Q: What does HSE06 give for PtNb4(100) (Fmmm, orthorhombic) (3.4 Å film)?
A: The electron work function is 3.70 eV.

Q: What does vdW-DF-cx give for Ni3Ge2(0001) (R-3m, rhombohedral) (6.1 Å film)?
A: The electron work function is 4.82 eV.

Task: estimate the r2SCAN result for a (100)-cut slab of Au2YbSi2 (about 11 Å thick, with Pt for the outermost Au).
Answer: electron work function 4.25 eV

Q: What does r2SCAN give for a (101)-cut slab of Sr2Sb2Te (about 12 Å thick (on the ordered crystal's own axes), with Nb for the outermost Sb)?
A: The electron work function is 2.79 eV.

Task: estimate the LDA result for the (100) surface of Bi2CuO4 (I4/mmm) (9.8 Å film).
Answer: electron work function 5.05 eV
Measurements on Bi2CuO4 (P4/ncc) find a work function of 5.79 eV (film, UPS secondary-electron cutoff).

Q: What does SCAN+rVV10 give for the (110) surface of Ta5Ru (C2/m) (9.2 Å film)?
A: The electron work function is 3.85 eV.

Q: What does LDA give for FeMoTi2(110) (P4/mmm, tetragonal) (8.5 Å film)?
A: The electron work function is 4.63 eV.

Q: What does PBEsol give for the (010) surface of V3Mo2Ru (Cmmm) (19.2 Å film)?
A: The electron work function is 4.63 eV.